crystal & symmetry & case & expt. & method & remark & result \\
\hline
triclinic SiSSe & P1 & substitutional phosphorus on the selenium site (P(Se)) (site 1 of 4), 8.33% P & - & PBEsol & - & total magnetization of the cell 1 Bohr magnetons; maximum local spin moment 0.299 Bohr magnetons \\
orthorhombic Fe3Co & Cmmm & (010) face, 4.0 Å film & - & PBE & - & mean density of states in a window of roughly ±0.2 eV centred on EF 1.004 states/eV per atom; DOS spin polarization near EF -56.18 %; maximum local spin moment 2.721 Bohr magnetons \\
willemite-II Si3N4 & I-43d & neutral Si vacancy, 28-atom cell & - & PBE & - & total magnetization of the cell 4 Bohr magnetons; maximum local spin moment 0.444 Bohr magnetons \\
SrHBr & P4/nmm & (100) surface, 12.5 Å film & - & PBE & doubtful: it includes the strain energy of another functional's geometry & specific surface energy 0.42 J m⁻² \\
tetragonal Cu3Se2 & P-421m & - & formation enthalpy = -98.9 kJ/mol (powder, 298.15 K, calorimetry) & vdW-DF-C09 & doubtful: it includes the strain energy of another functional's geometry & formation energy per atom 0.01 eV atom⁻¹ \\
Pt2Mo-type VNi2 & Immm & (001) surface, 11.3 Å film & - & PBEsol & - & E_vac − EF 5.00 eV \\
Ge3Si3N8 & Pm & Ga substituting for Ge (site 3 of 3), 1 in 6 & - & PBE & - & calculated largest spacing between adjacent energy levels near the Fermi level 2.964 eV; calculated E_LUMO − E_HOMO 0.000 eV \\
tetragonal Al2Pd3 & I4/mmm & neutral palladium vacancy defect (Vac(Pd)) (14-fold site), 25-atom cell & - & PBE & - & mean density of states in a window of roughly ±0.4 eV centred on EF 0.352 states/eV per atom \\
NbSe2Br2 & P-1 & sheet, 1 layer & - & PBEsol & - & calculated bandgap energy 1.04 eV \\
orthorhombic RuGeO4 & Cmmm & (010) face, 6.3 Å film & - & SevenNet-l3i5 (machine-learned potential) & - & specific surface energy 0.93 J m⁻² \\
monoclinic HfSnS2Se2 & C2/m & freestanding sheet, 1 layer & - & MACE-MPA-0 (machine-learned potential) & doubtful: it includes the strain energy of another functional's geometry & formation energy per atom -0.85 eV atom⁻¹ \\
tetragonal Ti2TaNbRu4 & P4/mmm & - & - & RPBE & - & mean density of states in a window of roughly ±0.4 eV centred on EF 0.828 states/eV per atom \\
trigonal Pt2Ga3 & P-3m1 & (0001) face, 10.4 Å film & - & PBE & doubtful & mean density of states in a window of roughly ±0.2 eV centred on EF 0.242 states/eV per atom \\
trigonal ordered In0.5Ga0.5Se & P-3m1 & freestanding sheet, 2 layers & - & HSE03 & - & calculated direct band gap 1.822 eV \\
monoclinic WMo6 & C2/m & (110) face, 12.9 Å film & - & PBEsol & - & calculated bandgap energy 0.00 eV \\
tetragonal ZrO2 & P42/nmc & (100) face, 7.2 Å film & ZrO2 (tetragonal, P42/nmc): smallest direct gap = 5.87 eV (film, nanostructure, 5 nm layers in Al2O3 nanolaminate, Al2O3 absorption subtracted, optical transmission and reflection) & PBE0@PBE & - & calculated direct band gap 6.236 eV \\